formula; symmetry; case; method; remark; result; measured
BiSbSe3; -; two-dimensional crystal, uniaxial strain of +2% parallel to the shortest primitive vector; PBE; -; "average nearest-neighbor distance 2.879 Å; distance between the outermost atomic planes 6.920 Å; minimum first-shell distance around Bi 2.866 Å; d_max from Bi to its first coordination shell 3.107 Å; resulting in-plane strain in the transverse direction -0.523 %"; -
rhodium boride Rh5B4; P63/mmc; pressure: 10 GPa; r2SCAN; -; volume change -3.388 %; -
L12-ordered Fe3Pt; -; -; r2SCAN+rVV10; -; atomic volume 13 Å3/atom; volume = 12.97 Å³/atom (diffraction)
GeO6Si2; C222; -; LDA; doubtful; harmonic average of the effective mass of holes over crystal directions 2.722 mₑ; -
indium aluminum oxide InAlO3; R32; -; PBE+D3(BJ); -; theoretical bandgap 2.6 eV; -
CaCl2H2Rb2; P4/mmm; with the lattice vectors of K2CaH2Cl2; PBE+D3(BJ); doubtful; harmonic average of the effective mass of holes over crystal directions 1.857 mₑ; -
Cd6SSeTe4; P3; +1.2% uniaxial deformation along [1-100]; PBE; -; harmonic average of the effective mass of holes over crystal directions 0.166 mₑ; -
SnWO5; Pmn21; -1.2% uniaxial strain along [001]; PBEsol; -; "d_max from O to its first coordination shell 2.062 Å; average lateral strain 0.327 %"; -
niobium selenide Nb4Se3; R-3m; -; PBE; -; enthalpy of formation -0.2 eV/atom; -
AlAsB4P4; Imm2; -; GFN1-xTB (tight binding); without LO-TO splitting; highest phonon wavenumber at q = 0 (without LO–TO splitting) 730 cm⁻¹; -
GaP; R-3m; +3.6% biaxial strain in the (0001) plane, other dimensions held; r2SCAN; -; "strain energy per atom 29.41 meV/atom; average in-plane stress (tensile positive) 6.090 GPa"; -
lanthanum bismuth iron oxide LaBi2FeO6; R3; pressure: 5 GPa; r2SCAN; -; "lattice constant a 5.908 Å; cell length c 14.04 Å; ρ 8.315 g/cc; average nearest-neighbor distance 2.122 Å; minimum first-shell distance around Fe 1.991 Å; d_max from Fe to its first coordination shell 2.124 Å"; -